Task: estimate the HSE06+D3 result for tetragonal P2S8Zn3 in P-4n2, tetragonal.
Answer: volume 20.5 Å³ per atom
In experiments on P2S8Zn3 (P-4n2), the volume is 21.31 Å³/atom (diffraction).

Q: What does r²SCAN+D3 give for AlB2-type LuB2 in P6/mmm?
A: The volume is 11.0 Å³ per atom.
Measurements on LuB2 (P6/mmm) find a volume of 11.26 Å³/atom (diffraction).

Q: What does optB88-vdW give for Cr2O3 in R-3c?
A: The volume is 9.7 Å³ per atom.
Measurements on it find a volume of 9.65 Å³/atom (diffraction).

Task: estimate the r²SCANh result for cubic Laves phase LaAl2 in Fd-3m.
Answer: volume 22.4 Å³ per atom

Task: estimate the DFT-PBEsol result for hexagonal ReB2 in P63/mmc.
Answer: volume 9.0 Å³ per atom
As measured, it has a volume of 9.08 Å³/atom (diffraction).

Q: What does r²SCAN0 give for YAG (yttrium aluminium garnet) in Ia-3d, cubic?
A: The volume is 10.7 Å³ per atom.
When it is measured, the volume is 10.83 Å³/atom (diffraction).

Q: What does HSE06+D3 give for wurtzite CdS in P63mc?
A: The volume is 24.5 Å³ per atom.
Measurements on it find a volume of 25.12 Å³/atom (diffraction).

Q: What does vdW-DF-cx give for orthorhombic NiSi3Y in Cmmm, orthorhombic?
A: The volume is 16.1 Å³ per atom.
In the lab, NiSi3Y (Amm2) shows a volume of 16.59 Å³/atom (diffraction).

Q: What does r²SCAN+D3 give for antifluorite dimagnesium stannide?
A: The volume is 25.2 Å³ per atom.
In the lab, it shows a volume of 25.80 Å³/atom (diffraction).

Q: What does revPBE+D3 give for columbite-type calcium metaniobate?
A: The volume is 12.6 Å³ per atom.
In experiments on CaNb2O6 (Pbcn), the volume is 12.41 Å³/atom (diffraction).

Task: estimate the BEEF-vdW result for zircon-type LuVO4 in I41/amd.
Answer: volume 13.3 Å³ per atom
As measured, LuVO4 (I41/amd) has a volume of 12.80 Å³/atom (298 K, diffraction).

Q: What does DFT-HSE06 give for CsInCl3 in I4/m?
A: The volume is 33.4 Å³ per atom.

Q: What does DFT-PBE give for D024 Pd3Zr in P63/mmc, hexagonal?
A: The volume is 16.3 Å³ per atom.
Experimentally, it has a volume of 15.74 Å³/atom (diffraction).

Q: What does DFT-HSE06 give for CsSbS2 in P21/c?
A: The volume is 34.8 Å³ per atom.
Measurements on it find a volume of 32.64 Å³/atom (diffraction).

Q: What does vdW-DF2 give for monoclinic H2Mg7O16Si4 in C2, monoclinic?
A: The volume is 9.8 Å³ per atom.
In the lab, H2Mg7O16Si4 (Pmma) shows a volume of 9.28 Å³/atom (diffraction).

Task: estimate the PET-OMATPES (a learned potential that was trained on r²SCAN), at its own relaxed structure and not DFT's result for chalcocyanite (cupric sulfate).
Answer: volume 11.2 Å³ per atom
Measurements on CuSO4 (Pnma) find a volume of 11.30 Å³/atom (diffraction).

Q: What does HSEsol give for tetragonal Na2OSb2Ti2 in I4/mmm, tetragonal?
A: The volume is 19.9 Å³ per atom.
As measured, it has a volume of 20.40 Å³/atom (diffraction).

Q: What does DFT-PBEsol give for Mn2Ta Laves phase?
A: The volume is 12.7 Å³ per atom.
Experimentally, it has a volume of 13.26 Å³/atom (diffraction).

Q: What does PBE0 give for rutile-type nickelous fluoride?
A: The volume is 11.2 Å³ per atom.
Measurements on it find a volume of 11.11 Å³/atom (diffraction).

Q: What does r²SCAN0 give for Na3AlF6 in P21/c?
A: The volume is 11.3 Å³ per atom.
As measured, it has a volume of 11.75 Å³/atom (diffraction).

Q: What does PBE+D3 give for ceria (ceric oxide) in Fm-3m, cubic?
A: The volume is 13.4 Å³ per atom.
Experiment gives it a volume of 13.18 Å³/atom (298 K, diffraction).

Q: What does HSE06+D3 give for B2 RuZr?
A: The volume is 16.5 Å³ per atom.
As measured, it has a volume of 17.21 Å³/atom (diffraction).

Q: What does AM05 give for crocoite (lead(II) chromate)?
A: The volume is 15.0 Å³ per atom.
As measured, it has a volume of 14.62 Å³/atom (diffraction).

Task: estimate the revPBE result for triclinic niobium(V) iodide in P-1, triclinic (remark: it relaxed far from the starting structure).
Answer: volume 84.1 Å³ per atom
In experiments on it, the volume is 37.95 Å³/atom (diffraction).